DFT results

Li2CdSiTe4 (I-42m, No. 121) was studied in HSE06+D3, where its calculated electronic band gap equals 2.19 eV.
ScIn31O48 (R3, No. 146) was studied in r2SCANh, where its calculated electronic band gap equals 2.79 eV.
Within HSE06 hybrid DFT, Al2GeSe (I-42d) is found to have a calculated electronic band gap of 1.80 eV.
ScGaO3 (C2/m, No. 12) was studied in HSEsol, where its calculated electronic band gap equals 5.37 eV.
LiMg14AlO16 (Pmmm, No. 47) was studied in r2SCAN meta-GGA, where its calculated electronic band gap equals 5.52 eV.
CuIn5S8 (F-43m) was studied in HSE06 hybrid DFT, where its calculated electronic band gap equals 1.08 eV. In the lab, CuIn5S8 (alloy, Fd-3m) shows a band gap of 1.28 eV (300 K, photoresponse edge of a surface barrier).
Cd24Be7GaSe32 (P-43m, No. 215) was studied in HSE06 hybrid DFT, where its calculated electronic band gap equals 0.00 eV.
Within r2SCAN meta-GGA, HfTi7Sn16O32 (I222, No. 23) is found to have a calculated electronic band gap of 1.30 eV.
potassium triselenide (K2Se3) (Cmc2_1, No. 36) (start: r²SCAN) was studied in GW (G₀W₀@r2SCAN), where its calculated electronic band gap equals 1.99 eV.
Within HSE06 hybrid DFT, Zn2SiTe4 (I-4, No. 82) is found to have a calculated electronic band gap of 1.61 eV.
Sr4Zr3O10 (Fmm2) was studied in HSE06 hybrid DFT, where its calculated electronic band gap equals 4.85 eV.
Within DD-r2SCANH with spin-orbit coupling, ZnInAsTe (R3m, No. 160) is found to have a calculated electronic band gap of 0.83 eV.
Cd31Be8NbTe40 (P1, No. 1) was studied in HSE06 hybrid DFT, where its calculated electronic band gap equals 0.87 eV.
Y3SnSe2 (C2/c, No. 15) was studied in r2SCAN+rVV10, where its calculated electronic band gap equals 0.00 eV.
Within HSE06 hybrid DFT, CsTaN2 (I-42d, No. 122) is found to have a calculated electronic band gap of 3.20 eV. Measurements on CsTaN2 (Fd-3m) find a band gap of 2.2 eV (powder, diffuse reflectance).
Rb2GeSe3 (C2/m, No. 12) was studied in DD-r2SCANH with spin-orbit coupling, where its calculated electronic band gap equals 3.34 eV.
Within HSE06 hybrid DFT, GaNbO3 (C2/m) is found to have a calculated electronic band gap of 2.57 eV.
Within an optimally tuned hybrid with spin-orbit coupling, β-thallium tellurite is found to have a calculated electronic band gap of 3.32 eV.
BiSnTe3 (P-31m, No. 162) was studied in HSE06 hybrid DFT, where its calculated electronic band gap equals 0.46 eV.
Bi2AlS4Cl (P2_1/m, No. 11) was studied in HSE06+D3, where its calculated electronic band gap equals 2.17 eV.
SmCu2Al (Pnma, No. 62) was studied in r2SCAN meta-GGA (remark: 4f levels left out), where its calculated electronic band gap equals 0.00 eV.
Within DD-r2SCANH with spin-orbit coupling, zinc hexafluorotitanate (ZnTiF6) (R-3, No. 148) is found to have a calculated electronic band gap of 9.48 eV.
FeSi15(CN2)8N16 (P1, No. 1) was studied in r2SCAN0, where its calculated electronic band gap equals 1.86 eV.
Nb7SbSi8O32 (I-42m) was studied in HSE06 hybrid DFT, where its calculated electronic band gap equals 1.27 eV.
Within r2SCAN meta-GGA, Sr3Pd3In (Cmcm) is found to have a calculated electronic band gap of 0.00 eV.
MgSnAsP (I2_12_12_1, No. 24) was studied in HSE06 hybrid DFT, where its calculated electronic band gap equals 1.68 eV.
NaCaBi (P4/nmm, No. 129) was studied in r2SCAN+rVV10, where its calculated electronic band gap equals 1.11 eV.
zirconium trisulfide (ZrS3) (P2_1/m, No. 11) was studied in G0W0 with spin-orbit coupling, where its calculated electronic band gap equals 2.26 eV. When it is measured, the optical gap is 2.2 eV (ZrSe3 type, optical absorption).
Pb2Tb2O7 (Fd-3m) was studied in HSE06 hybrid DFT (remark: 4f levels left out), where its calculated electronic band gap equals 2.29 eV.
Within HSE06 hybrid DFT, CdAs2 (P41212) is found to have a calculated electronic band gap of 1.46 eV. When CdAs2 (I4122) is measured, the band gap is 1.0 eV (298 K).
Within HSE06 hybrid DFT, MgBeTe2 (I-42d) is found to have a calculated electronic band gap of 2.86 eV.
Mg8Zn7GeSi16As32 (I-4) was studied in r2SCANh, where its calculated electronic band gap equals 0.62 eV.